MnInAlS4 in Pnma, orthorhombic
functional: r2SCAN
maximum local moment m_max: 4.34 Bohr magnetons
net magnetization: 0.00 T
energy of the lowest non-ferromagnetic order relative to the ferromagnetic state: -13 meV per magnetic atom

Hf4SiN3 in P63/mmc
functional: r2SCAN
heat of formation: -1.53 eV/atom

Ba2ZnIn7 in P4mm, tetragonal
functional: r²SCAN+rVV10
calculated bandgap energy: 0.00 eV

ordered Mg0.75Zn0.25S in Pmn21, orthorhombic, temperature: 300
functional: r²SCAN+rVV10
κ_L along the highest-κ direction at room temperature (r2SCAN, BTE): 14.32 W/(m K)
κ_L (avg., isotopically pure, 300 K, r2SCAN-BTE): 14.15 W/(m K)
4-phonon to total scattering rate ratio for heat-carrying modes (phonon BTE, r2SCAN, 300 K): 9.6 %
Λ at κ_cum/κ_L = 0.5 (r2SCAN phonon BTE, 300 K): 91.0 nm
lattice thermal conductivity along the a axis at room temperature from the Boltzmann transport equation with r2SCAN: 14.32 W/(m K)
κ_L along b at room temperature (r2SCAN, phonon BTE): 11.93 W/(m K)

Sc5O7 in C2/m
functional: r2SCAN
intrinsic resistivity at 300 K: 56.2 μΩ·cm

Mn6Fe7 in R-3m, (01-12) surface
functional: r2SCAN
electron work function: 4.18 eV

InAsSe in C2/m, monoclinic, wavelength: 850, thickness: 600, diameter: 5, bias: 1.2, gap: HSE06, bands: hse06
functional: AMSET (on HSE06's bands)
electron mobility in the photodiode: 297.0 cm² V⁻¹ s⁻¹
photodiode hole mobility μ_h: 140.0 cm² V⁻¹ s⁻¹

CaZnTeS in P3m1, trigonal
functional: r2SCAN
calculated bandgap energy: 2.01 eV

La3B2N4 in Immm, orthorhombic
functional: r2SCAN
atomic volume: 14.2 Å3/atom

strontium azide in Fddd, orthorhombic
functional: r2SCAN
κ_L along the highest-κ direction at room temperature (r2SCAN, BTE): 1.83 W/(m K)
fraction of bulk lattice thermal conductivity retained at a grain size of 50 nm at room temperature (r2SCAN): 79.1 %

TiNb3O6 in R-3, rhombohedral
functional: BSE on r²SCAN
O K-edge linear dichroism: 1.03 Mb
BSE core-exciton binding energy of the first O K-edge peak: 0.2 eV

Zr2RhCu in P21/m, monoclinic
functional: r²SCAN, from the optical spectrum
intraband plasma energy ħω_p: 3.03 eV

Ta2Cr2C3 in C2/m, monoclinic
functional: r2SCAN
heat of formation: -0.40 eV/atom

ordered ZnTe0.8S0.2 in Imm2, orthorhombic
functional: r2SCAN
heat of formation: -0.62 eV/atom

Mn3Nb6O11 in P-3m1, trigonal
functional: r2SCAN
compression modulus: 196 GPa

hexagonal dysprosium oxide
functional: PBE0
remark: without LO-TO splitting
maximum zone-center phonon frequency (no LO-TO splitting): 513 cm^-1
lab value: Dy2O3 (Ia-3): highest zone-centre phonon 589 cm⁻¹ (powder, Raman)

ErCu2In in Fm-3m, cubic
functional: r²SCAN with the coupling to phonons
r2SCAN electronic specific heat coefficient γ, including any spin-orbit correction: 4.46 mJ/(mol K²)

TiOS in P213, cubic
functional: r2SCAN
magnetic moment per atom: 0.00 μB per atom

AuAl in Pnma
functional: r2SCAN
transport spin polarisation P_t (negative for minority spin): 0.00 %
minimum directional plasma frequency: 5.36 eV
largest principal plasma frequency: 7.98 eV
product of bulk resistivity and electron mean free path: 13.4 10⁻¹⁶ Ω m²
product of bulk resistivity and mean free path along the most favourable axis: 9.9 10⁻¹⁶ Ω m²
resistivity × electron MFP, worst axis: 18.6 10⁻¹⁶ Ω m²

VReBe4(100) in F-43m, cubic
functional: r2SCAN
surface energy: 3.77 J/m²

InSiTe3 in P-31m, trigonal
functional: perturbation theory (r²SCAN)
electronic relative permittivity ε_el provided to AMSET: 11.0

ZnO in F-43m
functional: r2SCAN
maximum electromechanical coupling coefficient k_t²: 4.7 %
d_33,max: 7.4 pC/N
maximum longitudinal piezoelectric stress coefficient: 0.99 C/m²
max. clamped-film piezoelectric constant e31,f: 0.93 C/m²
g_33,max: 79.5 mV m/N
maximum energy harvesting figure of merit e31,f²/ε: 10.1 GPa

YTaCo4B4 in P4/mmm, tetragonal
functional: Eliashberg theory (on r²SCAN's linear response, with PBEsol's spin-orbit correction)
r2SCAN electronic specific heat coefficient γ, including any spin-orbit correction: 14.81 mJ/(mol K²)
T_c (anisotropic Eliashberg, r2SCAN, any SOC correction included): 0.2 K
r2SCAN e-ph coupling parameter λ (incl. SOC correction, if any): 0.36
isotropic Eliashberg T_c (r2SCAN, SOC-corrected where applicable): 0.1 K
London magnetic penetration depth of the defect-free crystal (r2SCAN plus any SOC correction): 60 nm
ξ_clean (r²SCAN, incl. spin-orbit coupling correction, if any): 2454 nm

TaRu2 in I4/mmm, tetragonal
functional: r2SCAN
atomic volume: 15.4 Å3/atom

ordered CdTe0.25Se0.75 in Pmm2, orthorhombic
functional: an optimally tuned hybrid (PBE-based)
optimally tuned α_SR: 34.0 %
Wannier spread Ω of the orbital used for tuning: 3.42 Å²

NaZn3V4O12 in R-3, gap: own, wavelength: 365, period: 100, width: 30, height: 150
functional: r²SCAN+U, with independent particles
Re(ñ) of the film at 365 nm: 2.64
imaginary part of the film's refractive index at 365 nm: 1.54

ReAlGe in I4mm
functional: r2SCAN
heat of formation: -0.26 eV/atom

rock-salt-derived Mg2NbN3 in C2/m, monoclinic
functional: a calculation of effective masses (r²SCAN on HSE06's structure, without spin-orbit coupling)
energy separation to the next band at the valence band maximum: 0.01 eV

pyrochlore yttrium hafnate in Fd-3m, cubic
functional: DD-r²SCANH with spin-orbit coupling
energy by which the lowest direct gap exceeds the band gap with the DD-r2SCANH functional: 0.00 eV

BaAg2Sn2 in I4/mmm, tetragonal
functional: r2SCAN
atomic volume: 27.1 Å3/atom
lab value: volume 26.26 Å³/atom (diffraction)

ZnGaSnSb3 in Imm2, orthorhombic
functional: r²SCAN+rVV10
remark: only rough, in a semimetal
intermediate-to-maximum principal plasma frequency ratio: 0.74

ordered ZnTe0.25Se0.75 in R3m, rhombohedral, temperature: 300
functional: Boltzmann equation in the hybrid HSE06
average κ_L at room temperature (HSE06, BTE): 11.11 W/(m K)
κ_L along the lowest-κ direction at room temperature (HSE06, BTE): 9.37 W/(m K)
ratio of largest to smallest principal lattice thermal conductivity at room temperature from the phonon Boltzmann equation at the HSE06 level: 1.28
average phonon linewidth as a percentage of frequency at room temperature from a BTE calculation at the HSE06 level: 0.90 %
off-diagonal share of the lattice thermal conductivity at room temperature in an HSE06 BTE calculation: 1.00 %